Calculated properties

C6 Ta2 V1 W3 (Cm, No. 8), -3% biaxial (010) strain at constant perpendicular cell length by r²SCAN -> D(E) averaged from about 0.4 eV below to about 0.4 eV above E_F 0.484 states/eV per atom, strain energy per atom 52.68 meV atom⁻¹, average in-plane stress (tensile positive) -28.05 GPa
SnPbGe2Se4 (Pm), +1.5% biaxial strain in the (001) plane by DFT-LDA -> average volume per atom 24.6 Å³/atom
Be12 V1 (I4/mmm, No. 139), biaxially strained by -0.5% in the (001) plane by DFT-LDA -> theoretical E_g 0.00 eV; vs measured: unstrained Be12 V1 (I4/mmm): band gap = 0 eV (a metal, no gap)
Ca2Ta2O7 (Fd-3m) by GGA-PBEsol -> lattice parameter a 10.42 angstrom, density 6.499 g/cm^3, ⟨d_NN⟩ 2.051 angstrom, shortest O nearest-neighbour distance 1.974 angstrom, longest O–neighbour distance in the first coordination sphere 2.257 angstrom; vs measured: a = 10.42 Å (pyrochlore)
Ga4PAs3 (Pc) by PBE0 -> theoretical E_g 2.43 eV; vs measured: Ga4PAs3 (alloy, F-43m): band gap = 1.72 eV (film, photoluminescence)
Cu3 Na1 O2 (R-3m, No. 166), pressurized to 2.5 GPa by HSE03 -> theoretical E_g 2.50 eV
O5 Ta1 V1 (Cmmm, No. 65) by GGA-PBEsol -> D(E) averaged from about 0.4 eV below to about 0.4 eV above E_F 0.158 states/eV per atom
Sc2InAl2N5 (I4/mmm), +2% uniaxial strain along [001] by optB88-vdW -> average electron effective mass 0.28 m_e